First-principles data

compound; symmetry; system; functional; remark; result; experimental value
AuSnSb; P2_13; -; GGA-PBEsol; -; formation energy per atom -0.2 eV per atom; -
KNaSrCaCl6; R3; on the lattice of KNaSrCaBr6; HSE; -; "mean NN distance 2.895 Å; avg. NN distance at the Cl site (4 neighbors) 3.085 Å"; -
CH4N2Se; P4/nmm; P = 2 GPa; SOGGA11; -; electron effective mass 1.03 m0; -
CsYMnCl6; P-31c; -; BLYP; doubtful: it includes the strain energy of another functional's geometry; configurational energy (P312 ordering taken as zero) -0.048 meV/atom; -
MoNbS4; Amm2; -; rVV10; -; D(E) averaged from about 0.4 eV below to about 0.4 eV above E_F 0.394 states/eV per atom; -
ordered Mo0.25W0.75S2; Imm2; uniaxial strain ε = -0.5% along [100]; r2SCAN+D3(BJ); doubtful; electron effective mass 0.58 m0; -
In2O2Te; I4/mmm; lattice parameters set to Bi2O2Te values; SCAN+rVV10; -; D(E) averaged from about 0.2 eV below to about 0.2 eV above E_F 0.392 states/eV per atom; -
MgCdHfO4; Imma; lattice parameters set to MgZnHfO4 values; HSE; -; calculated lowest direct band-gap energy E_dir 4.812 eV; -
CaCdC2O6; R-3; -; PBE0-1/3; -; "onset of the high-absorption region (α ≥ 10/μm) 8.447 eV; power reflection coefficient at 589 nm 5.190 %; refractive index n (λ = 589 nm) 1.590; 589 nm extinction coefficient 0.000; refractive index n (λ = 193 nm) 1.724; 193 nm extinction coefficient 0.000"; -
AlN; F-43m; P = 6 GPa; evGW0@r2SCAN; -; calculated lowest direct band-gap energy E_dir 6.730 eV; AlN (F-43m): smallest direct gap = 5.93 eV (film, spectroscopic ellipsometry)
BaMg2Cu3; P4/mmm; -; GGA-PBEsol; -; V/N 19 Å³ per atom; -
Ag4ScGaB2S8; C2; -; HSE; -; calculated energy gap 2.8 eV; -
Ga2Al5P4Bi3; R3m; -; r²SCAN; -; V/N 25 Å³ per atom; -
NaMnPO5; P-1; -; TASK; -; net spin moment 0.0 μB per atom; -
TiMoFe; Imma; -; SevenNet-0 (machine-learned potential); -; V/N 15 Å³ per atom; -
Y3PdNiCuSi3; P-6; -; MS1; -; D(E) averaged from about 0.2 eV below to about 0.2 eV above E_F 0.284 states/eV per atom; -